HSE06 hybrid DFT run on K2AuCuSe2 (C2/m), -0.75% biaxial strain in the (010) plane finished: average volume per atom = 32 A^3/atom
r²SCAN+D3(BJ) run on trigonal Ga4Al4Se7S (P3m1), at 4.5 GPa finished: average volume per atom = 22 A^3/atom
r2SCAN meta-GGA run on orthorhombic PtPdNiGa (Pmmm) finished: average volume per atom = 14 A^3/atom
r2SCAN meta-GGA run on monoclinic Hg3PI3 (Pm) finished: average volume per atom = 36 A^3/atom
rev-vdW-DF2 run on monoclinic TiPtS4 (P2/m) finished: average volume per atom = 19 A^3/atom
DFT-LDA run on FePt2Ni (P4/mmm) finished: average volume per atom = 13 A^3/atom
rVV10 run on triclinic C10H22MnN4O16P4 (P-1) finished: average volume per atom = 9 A^3/atom [experimental value: volume = 9.59 Å³/atom (291 K, diffraction)]
TM run on orthorhombic In5AlAs4Sb2 (Pmm2) finished: average volume per atom = 29 A^3/atom
r2SCAN meta-GGA run on orthorhombic NaCuZrO3 (Cmcm) finished: average volume per atom = 14 A^3/atom
r2SCAN meta-GGA run on pseudobrookite Ga2TiO5 finished: average volume per atom = 11 A^3/atom
BEEF-vdW run on TiSn2NbS8 (P3m1) finished: average volume per atom = 23 A^3/atom
PET-OMat-S (machine-learned potential) run on WMoRuNi (Pmm2) finished: average volume per atom = 14 A^3/atom